With DFT (LDA), we obtain for Cs2H2FI3 (space group Fmm2) a heat of formation of -1.4 eV/atom.
With DFT-r2SCAN, we obtain for MgCu4P2 (space group P4_2/mnm) ((001)-plane biaxial strain: -0.8%) a volume per atom of 13 A^3/atom.
With DFT (LDA), we obtain for ordered Ba0.5Sr0.5BiBS4 (space group Cm) (remark: doubtful: it includes the strain energy of another functional's geometry) a heat of formation of -1.0 eV/atom.
Calculations on ordered Hf0.5Zr0.5SeTe (space group Cm) with HSE06+D3(BJ) yield a calculated band-gap energy of 0.0 eV.
Calculations on ordered MgAl0.5Ga1.5O4 (space group Cm) with DFT-HSE06 yield a calculated band-gap energy of 5.2 eV.
Calculations on Mg2ZnO3 (space group P-6m2) (+2% biaxial strain in (0001), no Poisson relaxation) with M06 yield a calculated band-gap energy of 4.2 eV.
Calculations on Cu4As (space group I4/m) with DFT-PBEsol yield a unit cell dimension a of 5.794 Å, a cell parameter along the c axis of 3.665 Å, a theoretical density of 8.882 g/cm3 and a mean nearest-neighbour (NN) spacing of 2.541 Å.
With PET-OMAD-S (machine-learned potential), we obtain for ordered Cs0.5Rb1.5KAs (space group P3m1) a second-order elastic constant C44 of 6.11 GPa, a Poisson's ratio from the Hill-averaged bulk and shear moduli of 0.268, a longitudinal acoustic velocity (polycrystalline average) of 2.631 km s⁻¹, a v_t (polycrystal) of 1.482 km s⁻¹ and a Debye temperature derived from elastic moduli of 143.2 K.
With r2SCAN+rVV10+SOC, we obtain for Cs2HgGeSe4 (space group I-42m) (-3.6% uniaxial strain along [110]) a strain-induced change in total energy of 2.454 meV atom⁻¹ and a uniaxial normal stress (compression negative) of -0.691 GPa.
Calculations on Hf2GaSb3 (space group P-4m2) (pressure: 6 GPa) with DFT (LDA) yield a lowest optical phonon frequency at Γ (imaginary shown as negative) of 85.32 1/cm.
Calculations on Cu2MgSiSeSTe2 (space group Cm) with MS2 yield a conduction-band effective mass of 0.21 m0.
Calculations on AsTe2 (space group C2/m) with r2SCAN+D3(BJ) yield an average distance from the Te site to its first coordination shell of 2.739 Å.
With DFT-r2SCAN, we obtain for MgWPd6 (space group P4/mmm) a ρ(300 K) of 39 micro-ohm cm.
Calculations on RbCuSe (space group P63/mmc) with DFT-HSE06 yield a volume per atom of 27 A^3/atom.
With vdW-DF-C09, we obtain for CuSiO3 (space group Pmma) ((001)-plane biaxial strain: -0.5%) (remark: not the ground state) a largest local magnetic moment (spin contribution) of 0.612 Bohr magnetons.
With SevenNet-l3i5 (machine-learned potential), we obtain for Pd2Au8InSn (space group P-1) a v_t (polycrystal) of 0.870 km s⁻¹ and a Debye temperature derived from elastic moduli of 112.0 K.
Calculations on Pb2SnSTe2 (space group P3m1) ((0001)-plane biaxial strain: -1.6%) with r2SCAN+rVV10 yield a calculated minimum direct band gap of 0.469 eV.
With DFT-HSE06, we obtain for ZrNb3C4 (space group Pmmm) a lowest optical phonon frequency at Γ (imaginary shown as negative) of 89.35 1/cm.
Calculations on V3PtS3Se5 (space group P3m1) (using the Sn3PtS3Se5 cell parameters) with DFT (LDA) yield an average DOS within approximately ±0.4 eV of the Fermi level of 0.771 states/eV per atom, a spin polarisation in the vicinity of the Fermi level of 78.71 % and a largest local magnetic moment (spin contribution) of 1.544 Bohr magnetons.
With MACE-MPA-0 (machine-learned potential), we obtain for La3MnSb (space group P4mm) a heat of formation of -0.3 eV/atom.
Calculations on L12 Fe3Pt (space group Pm-3m) ((111)-plane biaxial strain: +1.5%) with DFT-r2SCAN yield a net magnetic moment μ of 2.3 μB per atom. Experimentally, unstrained Fe3Pt (Cu3Au (L1_2) type, ordered, Pm-3m) has a saturation moment per atom of 2.2 μB (extrapolated to 0 K, magnetization).
Calculations on BaSnTe2 (space group R-3m) with PET-OMat-S (machine-learned potential) yield a Hill-averaged shear modulus G_H of 17.78 GPa, a Young's modulus (Voigt–Reuss–Hill average) of 45.18 GPa, a second-order elastic constant C11 of 53.44 GPa, a second-order elastic constant C12 of 16.58 GPa, a second-order elastic constant C13 of 26.29 GPa and a second-order elastic constant C33 of 50.61 GPa.
Calculations on SnPbGe4S2Te4 (space group Cm) ((001)-plane biaxial strain: +1.5%) with BLYP yield a calculated minimum direct band gap of 0.796 eV.
Calculations on anti-rutile Ti2N with DFT-HSE06 yield a volume per atom of 12 A^3/atom. When it is measured, the volume is 12.37 Å³/atom (diffraction).
With DFT-r2SCAN, we obtain for Ba3Cu2AgO6 (space group C2/m) a heat of formation of -1.7 eV/atom.
With WC, we obtain for LaNi2Ge (space group R-3m) an average v_F of 4.059 10⁵ m/s.
With PBEsol+DMFT, we obtain for Sc2TiO (space group Cmmm) a long-time d-shell moment in the paramagnet (maximum over sites) of 0.360 Bohr magnetons, a largest instantaneous d-electron local moment of 1.644 Bohr magnetons and a quasiparticle mass enhancement factor m*/m_b of 1.261.
Calculations on ZnGa6SnN8 (space group P-42m) with PET-OMat-S (machine-learned potential) (remark: without LO-TO splitting) yield a highest phonon wavenumber at q = 0 (without LO–TO splitting) of 680 1/cm.
With DFT-PBEsol, we obtain for Al2Se5 (space group I4/m) (uniaxial [100] strain of +1%) a lowest optical phonon frequency at Γ (imaginary shown as negative) of 98.48 1/cm, a mean high-frequency relative permittivity of 10.03 and an orientationally averaged refractive index in the long-wavelength limit of 3.167.
With DFT-PBEsol, we obtain for In2SnTe (space group I-42d) a second-order elastic constant C44 of 20.51 GPa, a Poisson's ratio from the Hill-averaged bulk and shear moduli of 0.311, a longitudinal acoustic velocity (polycrystalline average) of 3.198 km s⁻¹, a v_t (polycrystal) of 1.676 km s⁻¹ and a Debye temperature derived from elastic moduli of 169.2 K.
With DFT-PBEsol, we obtain for Ni2AgSn2 (space group P3m1) a bulk modulus B of 125 GPa.
With DFT-HSE06, we obtain for ordered Ga0.5Al0.5As (space group R3m) (using the GaAlP2 cell parameters) a calculated band-gap energy of 0.6 eV.